compound; space group; case; method; conduction band minimum below the vacuum level [eV]; experimental value
tetragonal S₂Ti(110) slab; I4̄2d, tetragonal; 5.7 Å thick layer; HSE03; 5.21; -
ClKO₃ phase II(112̄0) slab; -; 11.4 Å thick layer; HSE06@PBE; 0.77; -
ferroelectric LiO₃Ta(112̄0) slab; -; 10.3 Å thick layer; RPBE; 3.25; -
hexagonal CdS(112̄0) slab; P6₃/mmc, hexagonal; 3.8 Å thick layer; DFT (PBE); 4.41; CdS (P63mc): electron affinity = 4.66 eV (photoemission ionisation energy minus band gap)